At the r²SCAN level, cubic spinel ZnV2O4 shows a largest site-resolved magnetic moment of 1.46 μ_B. Experimentally, ZnV2O4 (Fd-3m) has an ordered moment of 0.8 μB (for V).

At the r²SCAN level, BeSiS3 [C2221] shows a density of 2.43 g/cm^3 and a cohesive energy of 4.36 eV/atom.

According to r²SCAN, CsInF3 [Fm-3m] has a mean atomic volume of 20.7 A^3/atom.

At the HSEsol level, Li2CdAl2Te5 [Cm] shows a total magnetic moment per atom of 0.00 μB per atom.

According to r2SCAN+rVV10, fluorite calcium difluoride has a mean atomic volume of 13.2 A^3/atom. Experiment gives it a volume of 13.59 Å³/atom (298 K, diffraction).

At the r²SCAN level, CsLiFe2O4 [Pma2] shows a total magnetic moment per atom of 0.00 μB per atom.

According to HSE, LiTbO2 [Pnma] has a mean atomic volume of 12.6 A^3/atom.

According to r²SCAN, K4Ge2Os2O11 [R-3m] has a formation energy from the elements of -1.58 eV/atom.

According to G0W0 from r2SCAN (with r2SCAN's spin-orbit coupling added), Ba(HF2)F [P42/mnm] has a calculated min. direct gap (G0W0, incl. SOC) of 9.95 eV and a lowest direct bandgap relative to the fundamental bandgap (one-shot GW with spin-orbit interaction) of 0.00 eV.

At the r2SCAN+U level, Mn2OF2 [I-42d] shows a mean atomic volume of 12.2 A^3/atom.

According to r²SCAN, tripotassium nonachloroditungstate [R32] has a total magnetic moment per atom of 0.00 μB per atom.

According to GGA-PBE, C15 CaAl2 [Fd-3m] has a density of 2.43 g/cm^3, an energy relative to the most stable decomposition products of -31 meV atom⁻¹, a cohesive energy of 3.25 eV/atom and a DOS at EF of 0.45 per eV per atom. Experimentally, CaAl2 (Fd-3m) has a density of 2.405 g/cm³ (X-ray density).